First-principles data

compound & symmetry & case & method & remark & result & measured \\
\hline
GaBP2 & P3m1 & - & DFT (PBE) & - & mean electron effective mass 0.33 m_e & - \\
silicon(IV) oxide & P6322 & at a pressure of 6 GPa & PBEsol+D3(BJ) & without LO-TO splitting & highest zone-center phonon frequency 1327 cm-1 & SiO2 (rutile (stishovite), P42/mnm) at ambient pressure: highest zone-centre phonon 967 cm⁻¹ (Raman scattering) \\